We ran HSE06 on double perovskite NaLa₂IrO₆ and found that its maximum magnitude of the atomic-sphere moment μ(Ir) is 0.90 Bohr magnetons and its maximum magnitude of the atomic-sphere moment μ(O) is 0.18 Bohr magnetons.
When NpO2(CO3) in Imm2 is calculated with HSE06, the maximum magnitude of the atomic-sphere moment μ(Np) is 0.78 Bohr magnetons.
When monoclinic Fe₅O₃F₇ in C2 is calculated with HSE06, the maximum magnitude of the atomic-sphere moment μ(Fe) is 4.04 Bohr magnetons and the maximum magnitude of the atomic-sphere moment μ(O) is 0.27 Bohr magnetons.
We ran HSE06 on cubic Fr₂LiCeCl₆ in Fm3̄m and found that its maximum magnitude of the atomic-sphere moment μ(Ce) is 0.98 Bohr magnetons.
When orthorhombic NaCu₂O₂ in Pnma is calculated with HSE06, the maximum magnitude of the atomic-sphere moment μ(Cu) is 0.69 Bohr magnetons and the maximum magnitude of the atomic-sphere moment μ(O) is 0.15 Bohr magnetons. Measurements on NaCu2O2 (Pnma) find an ordered moment of 0.64 μB (isostructural to LiCu2O2, for Cu, quoted from earlier work).
We ran HSE06 on SrCa7Mn6Ti2O20 in P1 and found that its maximum magnitude of the atomic-sphere moment μ(Mn) is 3.91 Bohr magnetons.
We ran HSE06 on rhombohedral NiMn₂Ti₃(PO₄)₆ in R3 and found that its maximum magnitude of the atomic-sphere moment μ(Mn) is 4.36 Bohr magnetons and its maximum magnitude of the atomic-sphere moment μ(Ni) is 1.75 Bohr magnetons.
We ran HSE06 on monoclinic Cu₂InIrO₆ in C2/c and found that its maximum magnitude of the atomic-sphere moment μ(Cu) is 0.71 Bohr magnetons and its maximum magnitude of the atomic-sphere moment μ(O) is 0.29 Bohr magnetons.
When trigonal (NH₄)₂CrF₆ in P3̄m1 is calculated with HSE06, the maximum magnitude of the atomic-sphere moment μ(Cr) is 1.64 Bohr magnetons.
When cubic Sr₂NbWO₆ in Fm3̄m is calculated with HSE06, the maximum magnitude of the atomic-sphere moment μ(W) is 1.10 Bohr magnetons.
When KCaVBr6 in C2/c is calculated with HSE06, the maximum magnitude of the atomic-sphere moment μ(V) is 1.85 Bohr magnetons.
When Ba5Nb5O14 in P2/m is calculated with HSE06, the maximum magnitude of the atomic-sphere moment μ(Nb) is 0.15 Bohr magnetons.
When trigonal Na₂UF₆ in P3̄ is calculated with HSE06, the maximum magnitude of the atomic-sphere moment μ(U) is 1.68 Bohr magnetons.
We ran HSE06 on tetragonal Rb₂CaCrCl₆ in I4/mmm and found that its maximum magnitude of the atomic-sphere moment μ(Cr) is 3.45 Bohr magnetons.
We ran HSE06 on monoclinic ZnW₂O₆ in Cc and found that its maximum magnitude of the atomic-sphere moment μ(W) is 0.40 Bohr magnetons.
We ran HSE06 on KTl2V3F12 in R-3m and found that its maximum magnitude of the atomic-sphere moment μ(V) is 1.52 Bohr magnetons.
We ran HSE06 on triclinic Mg₂InMoO₆ in P1 and found that its maximum magnitude of the atomic-sphere moment μ(Mo) is 0.49 Bohr magnetons.
We ran HSE06 on CuGa2O(SeO3)3 in Pmna and found that its maximum magnitude of the atomic-sphere moment μ(Cu) is 0.76 Bohr magnetons.
When MnSbO4 in I41md is calculated with HSE06, the maximum magnitude of the atomic-sphere moment μ(Mn) is 3.37 Bohr magnetons.
We ran HSE06 on monoclinic Fe₂OF₃ in Cm and found that its maximum magnitude of the atomic-sphere moment μ(Fe) is 3.92 Bohr magnetons and its maximum magnitude of the atomic-sphere moment μ(O) is 0.17 Bohr magnetons.
When monoclinic CuNi₂(SeO₃)₂Cl₂ in C2/m is calculated with HSE06, the maximum magnitude of the atomic-sphere moment μ(Ni) is 1.71 Bohr magnetons and the maximum magnitude of the atomic-sphere moment μ(Cu) is 0.74 Bohr magnetons.
When monoclinic K₂WBr₄F₂ in C2/m is calculated with HSE06, the maximum magnitude of the atomic-sphere moment μ(W) is 0.84 Bohr magnetons.
When CrCl3 in C2/m is calculated with HSE06, the maximum magnitude of the atomic-sphere moment μ(Cr) is 2.77 Bohr magnetons. Measurements on CrCl3 (vacancy-ordered CdCl2 type) find an ordered moment of 3 μB (for Cr).
We ran HSE06 on triclinic C₂₂H₂₄CuN₄O₄ in P1̄ and found that its maximum magnitude of the atomic-sphere moment μ(Cu) is 0.72 Bohr magnetons.